| Formula | Symmetry | measured | Method | Result |
|---|---|---|---|---|
| Mg2Hg2ZnS5 | R3m, No. 160 | - | PET-OMat-S (machine-learned potential) | stiffness matrix element C44 17.61 GPa; Hill-averaged Poisson ratio 0.339; polycrystalline P-wave velocity 4.160 km/s; S-wave velocity of the polycrystalline material 2.055 km/s; ΘD (elastic) 238.2 K |
| MgCd2HgS4 | I-42m, No. 121 | - | PET-OMAD-S (machine-learned potential) | stiffness matrix element C44 24.68 GPa; Hill-averaged Poisson ratio 0.370; polycrystalline P-wave velocity 4.039 km/s; S-wave velocity of the polycrystalline material 1.834 km/s; ΘD (elastic) 212.6 K |
| La2AsTe | P4/mmm, No. 123 | - | PET-OMAD-S (machine-learned potential) | stiffness matrix element C44 3.12 GPa; Hill-averaged Poisson ratio 0.381; polycrystalline P-wave velocity 3.721 km/s; S-wave velocity of the polycrystalline material 1.632 km/s; ΘD (elastic) 175.0 K |
| Pt2CdCu | P4/mmm, No. 123 | - | MACE-MPA-0 (machine-learned potential) | stiffness matrix element C44 78.80 GPa; Hill-averaged Poisson ratio 0.334; polycrystalline P-wave velocity 4.031 km/s; S-wave velocity of the polycrystalline material 2.014 km/s; ΘD (elastic) 268.6 K |
| RuRhAl2 | P4/mmm | - | PET-OMAD-S (machine-learned potential) | stiffness matrix element C44 119.4 GPa; Hill-averaged Poisson ratio 0.263; polycrystalline P-wave velocity 6.513 km/s; S-wave velocity of the polycrystalline material 3.694 km/s; ΘD (elastic) 519.0 K |
| MgHgSn2As4 | I-4, No. 82 | - | PBEsol | stiffness matrix element C44 30.00 GPa; Hill-averaged Poisson ratio 0.317; polycrystalline P-wave velocity 3.799 km/s; S-wave velocity of the polycrystalline material 1.965 km/s; ΘD (elastic) 216.2 K |
| BaCe2Se3 | P-3m1, No. 164 | - | MACE-MPA-0 (machine-learned potential) | stiffness matrix element C44 48.19 GPa; Hill-averaged Poisson ratio 0.254; polycrystalline P-wave velocity 3.922 km/s; S-wave velocity of the polycrystalline material 2.252 km/s; ΘD (elastic) 240.9 K |
| Ta4Nb3 | P6/mmm | - | PET-OMAD-S (machine-learned potential) | stiffness matrix element C44 31.77 GPa; maximum phonon frequency at Γ (simulation cell) 291.8 1/cm; Hill-averaged Poisson ratio 0.382; polycrystalline P-wave velocity 4.182 km/s; S-wave velocity of the polycrystalline material 1.827 km/s; ΘD (elastic) 234.3 K |
| SrNiTeO6 | P312 | - | SevenNet-0+D3(BJ) (machine-learned potential) | stiffness matrix element C44 34.84 GPa; Hill-averaged Poisson ratio 0.331; polycrystalline P-wave velocity 5.124 km/s; S-wave velocity of the polycrystalline material 2.577 km/s; ΘD (elastic) 362.6 K |
| ZrCuGa2 | P4/nmm | - | MACE-MPA-0 (machine-learned potential) | stiffness matrix element C44 52.13 GPa; Hill-averaged Poisson ratio 0.285; polycrystalline P-wave velocity 4.943 km/s; S-wave velocity of the polycrystalline material 2.711 km/s; ΘD (elastic) 351.2 K |
| Ta4CoSi | I422, No. 97 | Ta4CoSi (P4/mcc): Debye temperature 346 K (polycrystal, calorimetric, heat capacity at 0.6-10 K) | MACE-MPA-0 (machine-learned potential) | stiffness matrix element C44 87.85 GPa; Hill-averaged Poisson ratio 0.330; polycrystalline P-wave velocity 5.084 km/s; S-wave velocity of the polycrystalline material 2.562 km/s; ΘD (elastic) 340.8 K |
| GaAl4N5 | R3m, No. 160 | - | PET-OMAD-S+D3(BJ) (machine-learned potential) | stiffness matrix element C44 96.65 GPa; Hill-averaged Poisson ratio 0.263; theoretical Vickers hardness (Hv, empirical model) 16.91 GPa; polycrystalline P-wave velocity 9.427 km/s; S-wave velocity of the polycrystalline material 5.343 km/s; ΘD (elastic) 808.1 K |
| Fe8Co2InSn | I4/mmm | - | PET-OMat-S (machine-learned potential) | stiffness matrix element C44 83.14 GPa; Hill-averaged Poisson ratio 0.239; polycrystalline P-wave velocity 4.536 km/s; S-wave velocity of the polycrystalline material 2.658 km/s; ΘD (elastic) 374.4 K |
| NbVC | I-42d, No. 122 | - | PET-MAD-S 1.6 (machine-learned potential) | stiffness matrix element C44 102.2 GPa; Hill-averaged Poisson ratio 0.321; polycrystalline P-wave velocity 7.475 km/s; S-wave velocity of the polycrystalline material 3.840 km/s; ΘD (elastic) 549.1 K |
| Ti3ZnCo2 | P4/mmm, No. 123 | - | PET-OMat-S (machine-learned potential) | stiffness matrix element C44 52.02 GPa; Hill-averaged Poisson ratio 0.371; polycrystalline P-wave velocity 5.417 km/s; S-wave velocity of the polycrystalline material 2.455 km/s; ΘD (elastic) 342.0 K |
| BNbO4 | I-4, No. 82 | - | PET-OMat-S (machine-learned potential) | stiffness matrix element C44 43.18 GPa; Hill-averaged Poisson ratio 0.336; polycrystalline P-wave velocity 7.543 km/s; S-wave velocity of the polycrystalline material 3.745 km/s; ΘD (elastic) 470.5 K |